Computed values

When Al4Si12C15 (space group I-43m) is calculated with HSE06, the calculated minimum direct band gap is 0.83 eV, the mass density is 3.00 g cm⁻³ and the E_hull (compound itself excluded from the hull) is 124 meV atom⁻¹.
When LiGaAlSbO6 (space group Pna21) is calculated with r²SCAN+rVV10, averaged at 300 K, the average effective mass of holes is 7.79 mₑ.
When a Cu2SiO3(100) slab (space group Cmc21) is calculated with r²SCAN, the valence band maximum below the vacuum level is 4.97 eV.
When a monoclinic beta-MoO3(110) slab is calculated with r²SCAN+U, the surface energy γ is 0.42 J m-2.
We ran r²SCAN+rVV10 on RbGaSe3 (space group Cc) and found that its magnetic moment is 0.00 Bohr magnetons per atom.
When Zn2AlSiPSe4 (space group C222) is calculated with the study of doping limits (r²SCAN, against HSE06's band edges), the p-type dopability limit above the valence band edge is 0.86 eV, the n-type doping limit (E_CBM − EF) is 0.92 eV and the doping limit (lesser of n-type and p-type) is 0.86 eV.
When V17S32 (space group P-3m1) is calculated with r²SCAN, the ΔEf is -1.06 eV per atom.
We ran r²SCAN on ordered K0.5Na0.5BTeO5 (space group Pna21) and found that its ΔEf is -1.77 eV per atom.
We ran r²SCAN+rVV10 on a BaSnAs2(112) slab (space group I4/mcm) and found that its work function is 3.64 eV.
We ran r²SCAN on TaSiP (space group P4/nmm) and found that its magnetic moment is 0.00 Bohr magnetons per atom.
When RaTaO3 (space group Pm-3m) is calculated with r²SCAN+rVV10, the ΔEf is -3.12 eV per atom.
When Ca2CdO3 (space group P-3m1) is calculated with r²SCAN+rVV10, the volume is 13.3 Å3/atom.
When Mg2Sb4SiI8 (space group P3m1) is calculated with r²SCAN+rVV10, the mass density is 4.69 g cm⁻³, the E_hull (compound itself excluded from the hull) is 40 meV atom⁻¹ and the E_coh per atom is 2.67 eV per atom.
We ran r²SCAN on LiYH4 (space group P2/c) and found that its volume is 10.8 Å3/atom.
When an ordered TaCoGe0.5Si0.5(10-1) slab (space group P21/m) (non-spin-polarized) is calculated with r²SCAN, the surface energy γ is 2.60 J m-2.
We ran r²SCAN on Bi2Hf24Zr11Ge11O96 (space group C2) and found that its magnetic moment is 0.00 Bohr magnetons per atom.
Experimentally, SnS (cubic, P213) has an optical gap of 1.51 eV (film, Cu-doped, chemical bath deposited). We ran HSE06 on π-SnS (space group P213) and found that its calculated Eg is 1.94 eV.
When Li2SrAl2O2N2 (space group P42/m) is calculated with PBEsol ΔSCF, scaled to measurement, the estimated energy of the first Ce³⁺ 4f–5d absorption band is 2.56 eV.
We ran the study of a defect (r²SCAN+rVV10, against HSE06's band edges) on H at an interstitial site (H_i) in KLa5C2Cl10 (space group P21/c) and found that its formation energy of interstitial H⁺ with the Fermi level at the valence band maximum is -0.09 eV and its defect formation energy for a midgap Fermi level, minimized over the allowed atomic chemical potentials is 1.07 eV.
We ran r²SCAN on a K2PtC2(10-10) slab (space group P-3m1) and found that its valence band maximum below the vacuum level is 1.92 eV.
We ran r²SCAN on H at an interstitial site (H_i) in β-NiAl and found that its H–host binding energy for a single guest atom is -0.77 eV, its V(host + one H atom) − V(host) is 3.3 Å³ and its total magnetic moment of the cell with one extra H atom relative to the pristine cell is 0.00 μ_B.
We ran the study of adsorption in HSE06 (starting from r²SCAN's structures) on a Pd4Sb(0001) slab (space group R-3m) and found that its HSE06 ΔE_ads(H) is -0.61 eV, its HSE06 ΔE_ads(S) is -0.28 eV and its hydrogen adsorption energy minus sulfur adsorption energy with the HSE06 hybrid functional is -0.34 eV.
When GaOF (space group Pnma) is calculated with r²SCAN, averaged at 300 K, over all directions, the average effective mass of holes is 2.14 mₑ.
We ran HSE06 on Sn2P2S6 (space group Pc) and found that its calculated minimum direct band gap is 2.73 eV and its calculated band-gap energy (incl. SOC) is 2.54 eV.